Computed values

Measurements on ZnFe2O4 (Fd-3m) find a volume of 10.74 Å³/atom (diffraction). Within r2SCAN, franklinite (zinc iron oxide) is found to have a cell volume per atom of 10.7 A^3/atom.